At the r2SCAN level, Ba2SrO2 (#63) shows a volume per atom of 44 Å³ per atom.

According to r2SCAN+D4, emplectite (BiCuS2) has a volume per atom of 22 Å³ per atom. Experimentally, it has a volume of 21.85 Å³/atom (diffraction).

According to r2SCAN+rVV10, KNa3H4 (#166) has a volume per atom of 16 Å³ per atom.

According to r2SCAN, Na6Nb3SbO4(PO4)6 (#1) has a volume per atom of 13 Å³ per atom.

According to r2SCAN, V2PN (#194) has a volume per atom of 11 Å³ per atom.

According to r2SCAN+rVV10, NaZnP (#160) has a volume per atom of 22 Å³ per atom.

At the r2SCAN level, ZrBeB (I41md) shows a volume per atom of 12 Å³ per atom.

According to HSE06+D3, Cd3ZrSe2Cl6 (#3) has a volume per atom of 27 Å³ per atom.